DFT results

| crystal | symmetry | system | functional | remark | result | lab value |
|---|---|---|---|---|---|---|
| Br2Ca6ClP3 | P31m | - | PET-OMAD-S (machine-learned potential) | - | volume 29 Å³ per atom | - |
| InZn | C2/m | - | SCAN | doubtful | mean Fermi velocity 14.69 10⁵ m/s | - |
| CHfSiTa | R3m | - | rev-vdW-DF2 | - | density of states within about 0.2 eV of the Fermi level 0.611 states/eV per atom; mean Fermi velocity 4.219 10⁵ m/s | - |
| FeRu | Fd-3m | - | DFT-PBEsol | not the ground state | density 10.69 g/cm³; mean distance to the nearest neighbour 2.583 Å; lattice constant a 7.306 Å | - |
| BiNa6P | P-6m2 | - | PET-MAD-S 1.6 (machine-learned potential) | - | shear modulus (Hill average) 10.20 GPa; Young's modulus (Hill average) 26.41 GPa; elastic constant C11 40.50 GPa; elastic constant C12 22.01 GPa; elastic constant C13 3.75 GPa; elastic constant C33 53.24 GPa | - |
| Ge3Ir6Si3Zr | P-6m2 | - | DFT-PBEsol | - | density of states within about 0.4 eV of the Fermi level 0.274 states/eV per atom | - |
| LaBiGa2O6 | P4/mmm | at 6 GPa | DFT-PBE | - | change in volume -3.179 % | - |
| InN5Sc2Y2 | R3m | - | PET-OMat-S (machine-learned potential) | - | shear modulus (Hill average) 105.7 GPa; Young's modulus (Hill average) 261.7 GPa; elastic constant C11 325.4 GPa; elastic constant C12 97.65 GPa; elastic constant C13 80.82 GPa; elastic constant C33 330.3 GPa | - |
| AuNiSn2 | P-31m | - | MACE-MPA-0 (machine-learned potential) | - | lowest optical phonon at the zone centre (negative if imaginary) 43.95 cm⁻¹ | - |
| Cu2O | Pn-3m | - | DFT-PBEsol | - | density 6.270 g/cm³; mean distance to the nearest neighbour 1.832 Å; lattice constant a 4.232 Å; mean distance from the Cu site to its 2 nearest neighbours 1.832 Å | density 6 g/cm³ (cubic, 298 K), a = 4.25 Å |
| PtPdAu2 | P2/m | +1.5% uniaxial strain along [100], other dimensions held | PET-MAD-S 1.6 (machine-learned potential) | - | energy relative to the unstrained cell 2.187 meV/atom; uniaxial stress, positive in tension 2.867 GPa | - |
| ordered Cd0.5Zn0.5SnO3 | R3 | under uniaxial strain of +2.25% in the [0001] direction | DFT-PBEsol | - | hole mass (harmonic mean over directions) 2.460 m_e; energy relative to the unstrained cell 2.535 meV/atom; uniaxial stress, positive in tension 3.174 GPa | - |
| Ge6Si3Sn5 | R3m | - | PET-OMat-S+D3(BJ) (machine-learned potential) | - | volume 27 Å³ per atom | - |
| TaTi | Cmmm | under uniaxial strain of +1.5% in the [100] direction | DFT-PBEsol | - | longest distance from Ta to its first shell of neighbours 2.809 Å; mean transverse strain -0.614 % | - |
| AgAuPd2 | C2/m | - | EAM (force field) | - | volume 16 Å³ per atom | - |
| α-PbO2-type SnO2 | Pbcn | - | PET-OMat-S (machine-learned potential) | - | volume 12 Å³ per atom | SnO2 (P42/mnm): volume 11.92 Å³/atom (diffraction) |